{"compound": "RhNiAg4", "space_group": "Pmmm", "system": "on the lattice of RhPdAg4", "method": "HSE06", "magnetic moment [μ_B/atom]": 0.32}
{"compound": "Cd4Hg3MgS8", "space_group": "P3m1", "method": "PBEsol", "remark": "without LO-TO splitting", "highest Γ-point phonon frequency [cm⁻¹]": 355}
{"compound": "YSi2", "space_group": "P6/mmm", "method": "HSE06", "cell volume per atom [Å³ per atom]": 18.9, "measured": "volume 17.71 Å³/atom (diffraction)"}
{"compound": "BaLa2Se3", "space_group": "P-3m1", "method": "PET-MAD-S 1.6 (machine-learned potential)", "cell volume per atom [Å³ per atom]": 30.6}
{"compound": "Ba6Bi2Br3Sb", "space_group": "C2/m", "method": "r2SCAN", "mean bond length at the Sb site for 6-fold coordination [Å]": 3.429, "mean bond length at the Bi site for 6-fold coordination [Å]": 3.463}
{"compound": "B2Ir2LaN", "space_group": "I4/mmm", "system": "+0.8% uniaxial strain parallel to [001]", "method": "optB88-vdW", "cell volume per atom [Å³ per atom]": 13.1}
{"compound": "OPtSc3", "space_group": "Pm-3m", "method": "vdW-DF3-opt2", "near-Fermi-level density of states (DOS, window half-width ≈ 0.2 eV) [states/eV per atom]": 1.162, "shear modulus (VRH average) [GPa]": 50.52, "aggregate Young's modulus Y (VRH) [GPa]": 135.0, "elastic tensor component C11 [GPa]": 210.3, "elastic tensor component C12 [GPa]": 100.4, "elastic tensor component C44 [GPa]": 47.75}
{"compound": "Cd2S3Se2Zn3", "space_group": "Imm2", "system": "(010) plane strained biaxially by +3%", "method": "MACE-MPA-0+D3(BJ) (machine-learned potential)", "strain-induced change in total energy [meV atom⁻¹]": 13.88, "average of the two in-plane principal stresses (tension taken as positive) [GPa]": 3.175}